HSEsol gives Na2In2GeS6 (Cc) a calculated direct gap E$_g$^dir of 3.41 eV. As measured, Na2In2GeS6 (Cc) has a band gap of 3.17 eV (powder, 298 K, UV-vis diffuse reflectance).
HSEsol predicts that zircon-type ZrSiO$_4$ has a calculated direct gap E$_g$^dir of 6.86 eV.
G0W0@r²SCAN predicts that RbPSe$_6$ (Pca2$_1$) (using the r2SCAN-rVV10 relaxed structure) has a calculated direct gap E$_g$^dir of 2.97 eV.
CAM-B3LYP predicts that cubic silver phosphate (single point on the r2SCAN geometry) has a calculated direct gap E$_g$^dir of 5.14 eV.
PBE0 predicts that wurtzite ZnO (P63mc) has a calculated direct gap E$_g$^dir of 3.19 eV. In experiments on it, the band gap is 3.4 eV (0 K).
G0W0@r²SCAN predicts that AgBiP$_2$Se$_6$ (R$\bar{3}$) (using the r2SCAN-rVV10 relaxed structure) has a calculated direct gap E$_g$^dir of 2.31 eV. In experiments on AgBiP2Se6 (R-3), the smallest direct gap is 1.67 eV (20 K, micro-thermoreflectance).
G0W0@r²SCAN gives hexagonal sodium antimonide (using the r2SCAN-rVV10 relaxed structure) a calculated direct gap E$_g$^dir of 1.56 eV. Experiment gives Na3Sb (P63/mmc) a band gap of 1.1 eV (hexagonal, n-type photocathode).
RPBE predicts that chalcopyrite CuGaTe2 (I-42d) has a calculated direct gap E$_g$^dir of 0.11 eV. In experiments on CuGaTe2 (I-42d), the band gap is 1.24 eV (chalcopyrite).
HSE06 with spin-orbit coupling gives Ba$_2$ZnV$_2$O$_8$ (P2$_1$/c) (single point on the r2SCAN geometry) a calculated direct gap E$_g$^dir of 5.16 eV.
HSE06 gives CsErZnTe$_3$ (Cmcm) (using the r2SCAN-rVV10 relaxed structure) (remark: 4f levels left out) a calculated direct gap E$_g$^dir of 2.10 eV. In experiments on CsErZnTe3 (Cmcm), the band gap is 2.12 eV (orthorhombic, approximate).
r²SCANh gives KGaSnSe$_4$ (I222) (using the r2SCAN-rVV10 relaxed structure) a calculated direct gap E$_g$^dir of 2.61 eV. Experiment gives KGaSnSe4 (γ, cubic, Pa-3) a band gap of 2.1 eV.
PBE0 gives cubic strontium titanate (Pm$\bar{3}$m) a calculated direct gap E$_g$^dir of 4.46 eV. In experiments on it, the smallest direct gap is 3.77 eV (cubic perovskite, single crystal, 300 K, spectroscopic ellipsometry).
PBE0 predicts that gadolinium gallium garnet (Gd$_3$Ga$_5$O$_{12}$) (single point on the r2SCAN geometry) has a calculated direct gap E$_g$^dir of 5.89 eV. When it is measured, the band gap is 5.7 eV (garnet, 298 K).
revPBE predicts that rubidium metaborate (R$\bar{3}$c) has a calculated direct gap E$_g$^dir of 3.92 eV.
BLYP gives cubic nickel oxide a calculated direct gap E$_g$^dir of 1.15 eV. Measurements on NiO (R-3m) find a band gap of 3.5 eV (4 K, optical reflectivity).
B3LYP gives Cd4P2I3 (Pbca) (on the r2SCAN+rVV10 structure) a calculated direct gap E$_g$^dir of 2.69 eV.
r²SCAN0 gives Cs$_2$PdSe$_8$ (I4$_1$/acd) a calculated direct gap E$_g$^dir of 3.02 eV.
r²SCAN0 predicts that chalcopyrite copper iron sulfide has a calculated direct gap E$_g$^dir of 2.74 eV. Experiment gives CuFeS2 (I-42d) a smallest direct gap of 0.76 eV (film, spectroscopic ellipsometry).
PBE+U gives Cs2CrO4 (Pnma) a calculated direct gap E$_g$^dir of 3.11 eV.
QSGW with the vertex predicts that scheelite-type barium tungstate (I4$_1$/a) (single point on the r2SCAN geometry) has a calculated direct gap E$_g$^dir of 8.17 eV.
an optimally tuned hybrid with spin-orbit coupling predicts that Tl2Hg3S4 (C2/c) (on the r2SCAN+rVV10 structure) has a calculated direct gap E$_g$^dir of 2.35 eV.
B3LYP predicts that Bi$_2$MoO$_6$ (P2$_1$/c) (remark: it relaxed far from the starting structure) has a calculated direct gap E$_g$^dir of 4.50 eV.
B3LYP predicts that inverse spinel copper ferrite (Imma) has a calculated direct gap E$_g$^dir of 2.68 eV.
vdW-DF2 gives K2Ce(PO4)2 (I41/amd) a calculated direct gap E$_g$^dir of 1.27 eV. Experimentally, K2Ce(PO4)2 (P21/c) has a band gap of 2.46 eV (optical absorption).